DFT results

MACE-MPA-0 (machine-learned potential) gives K<sub>3</sub>Ta<sub>2</sub>NbO<sub>9</sub> (#123) a lowest q = 0 optical phonon frequency ν<sub>opt</sub> (minus sign if imaginary) of -173.6 cm^-1.
LDA predicts that CuZnO<sub>2</sub> (#160) has a DOS near E<sub>F</sub> (about ±0.2 eV) of 0.676 states/eV per atom.
PBEsol predicts that PbGe11 (P3m1) has a volume of 24.5 Å3/atom.
PET-OMat-S (machine-learned potential) gives Ga<sub>3</sub>AlAs<sub>4</sub> (#115) (+2% biaxial strain in the (001) plane, other dimensions held) a lowest q = 0 optical phonon frequency ν<sub>opt</sub> (minus sign if imaginary) of 66.17 cm^-1.
HSE06@PBE predicts that CdZn<sub>3</sub>Te<sub>4</sub> (#38) (+2.4% uniaxial strain along [001]) has a calculated direct band gap of 1.550 eV.
PBE predicts that PdAgAl<sub>4</sub> (#123) (on the lattice of PdCuAl4) has a mean nearest-neighbour (NN) spacing of 2.531 Å and an average Ag-site bond length (8 nearest neighbors) of 2.578 Å.
PET-OMat-S (machine-learned potential) gives Sr2CdWS6 (I4/m) a volume of 23.3 Å3/atom.
PET-OMat-S (machine-learned potential) gives Sc<sub>3</sub>BSn (#221) (+2% uniaxial strain along [111]) (remark: without LO-TO splitting) an ω<sub>max</sub>(Γ) of 488 cm^-1.
B3LYP predicts that MgO has a calculated electronic band gap of 6.66 eV. As measured, it has a band gap of 7.77 eV.
PBEsol predicts that V2O3 (Ia-3) has a volume of 10.0 Å3/atom. In the lab, V2O3 (R-3c) shows a volume of 9.91 Å³/atom (diffraction).
PBEsol gives Sr2TiMnO6 (P4/mmm) (-1.2% uniaxial strain along [110]) (remark: not the ground state; doubtful) a DOS near E<sub>F</sub> (about ±0.2 eV) of 0.093 states/eV per atom and a spin polarization near E<sub>F</sub> of 98.49 %.
PBE gives CdGeNP (#156) a volume of 18.7 Å3/atom.
MACE-MPA-0 (machine-learned potential) gives InAl<sub>5</sub>N<sub>5</sub>Sb (#156) (remark: without LO-TO splitting) an ω<sub>max</sub>(Γ) of 809 cm^-1.
revPBE+D3 gives Ga<sub>6</sub>PAs<sub>5</sub> (#156) (on the lattice of Al6PAs5) a CBM effective mass of 0.05 m_e.
HSE06@PBE predicts that HfSn<sub>3</sub>O<sub>8</sub> (#47) (+1.5% biaxial strain in the (010) plane) has a calculated electronic band gap of 3.12 eV.
PBEsol gives beta-CrPO<sub>4</sub> (#63) (remark: not the ground state) a largest atomic spin magnetic moment of 2.795 Bohr magnetons. When CrPO4 (Cmcm) is measured, the ordered moment is 2.55 μB (for Cr, give or take 0.1, at 5 K, by neutron diffraction, on a powder).
r2SCAN gives PbSrTi2O6 (Fm-3m) a CBM effective mass of 0.65 m_e.
PBE predicts that SnGe<sub>2</sub>Si (#8) (R3m order with 25% unlike pairs) has a DOS near E<sub>F</sub> (about ±0.4 eV) of 0.064 states/eV per atom and an energy per atom referenced to the Cm-ordered phase with 62% unlike pairs of 14.49 meV per atom.
PBEsol+U gives a freestanding sheet of VS<sub>2</sub> (+3% biaxial strain in its plane) a lowest q = 0 optical phonon frequency ν<sub>opt</sub> (minus sign if imaginary) of 193.2 cm^-1.
PBE predicts that Sr2TiNbSe6 (P-3m1) (remark: without LO-TO splitting) has an ω<sub>max</sub>(Γ) of 295 cm^-1.
PBE gives Zn<sub>2</sub>SnGeO<sub>6</sub> (#146) (+3% biaxial strain in the (0001) plane, other dimensions held) a half-trace of the in-plane stress tensor (compression negative) of 11.97 GPa.
PBEsol predicts that Ge2STe (Cm) (-1% biaxial strain in the (100) plane) (remark: doubtful) has a directional harmonic mean hole mass ⟨1/m<sub>h</sub>*⟩⁻¹ of 0.087 m_e.
r2SCAN gives SnPb<sub>2</sub>SiGe<sub>4</sub> (#38) (+0.75% biaxial strain in the (010) plane) a volume of 28.5 Å3/atom.
PBEsol predicts that ScInO<sub>3</sub> (#194) (-3% biaxial strain in the (10-10) plane) has a c-axis lattice parameter of 12.16 Å, a calculated density of 5.565 g cm⁻³, a mean nearest-neighbour (NN) spacing of 2.053 Å, a d<sub>min</sub>(In–first shell) of 2.184 Å, a first-shell In bond distance (max.) of 2.263 Å and a lattice strain Δd/d<sub>0</sub> of the (10-10) planes of 3.097 %.